Experiment gives AlN (F-43m) a highest zone-centre phonon of 646 cm⁻¹ (film, infrared spectroscopic ellipsometry).
Task: estimate the PBE+D3 result for rocksalt AlN (+1% strain applied along the [111] axis) (remark: without LO-TO splitting).
Answer: ω_max(Γ) 454 1/cm

Q: What does SevenNet-l3i5 (machine-learned potential) give for Au3AgCu4Sn4 (Amm2) (remark: without LO-TO splitting)?
A: The ω_max(Γ) is 179 1/cm.

Q: What does AM05 give for breithauptite (NiSb) (P6_3/mmc) (remark: without LO-TO splitting)?
A: The ω_max(Γ) is 288 1/cm.

When unstrained GaCuO2 (rhombohedral delafossite, R-3m) is measured, the highest zone-centre phonon is 729 cm⁻¹ (Raman spectroscopy).
Q: What does r2SCAN meta-GGA give for 2H delafossite GaCuO2 (+2% equibiaxial strain in (0001)) (remark: without LO-TO splitting)?
A: The ω_max(Γ) is 758 1/cm.

Task: estimate the MACE-MPA-0 (machine-learned potential) result for 1H-AlCaSi (remark: without LO-TO splitting).
Answer: ω_max(Γ) 435 1/cm

Q: What does MACE-MPA-0 (machine-learned potential) give for Sr2NbSnO6 (P4/mmm) (remark: without LO-TO splitting)?
A: The ω_max(Γ) is 596 1/cm.

Task: estimate the PET-OMat-S (machine-learned potential) result for Ge3Pb2C3 (P3m1) (remark: without LO-TO splitting).
Answer: ω_max(Γ) 652 1/cm

Task: estimate the MACE-MPA-0 (machine-learned potential) result for MgCrO2 (P4/mmm) (remark: not the ground state; without LO-TO splitting).
Answer: ω_max(Γ) 713 1/cm

Q: What does GGA-PBE give for a freestanding sheet of Bi2Se2Te (-1% in-plane biaxial strain) (remark: without LO-TO splitting)?
A: The ω_max(Γ) is 169 1/cm.

Q: What does PBEsol+D3(BJ) give for NaLiSiH6 (F-43m) (+1% uniaxial strain along [111]) (remark: without LO-TO splitting)?
A: The ω_max(Γ) is 1972 1/cm.

Task: estimate the GGA-PBEsol result for Sn2ZrBa3O9 (P4/mmm) (remark: without LO-TO splitting).
Answer: ω_max(Γ) 714 1/cm

Q: What does r2SCAN meta-GGA give for InGaN2 (P-4m2) (remark: without LO-TO splitting)?
A: The ω_max(Γ) is 627 1/cm.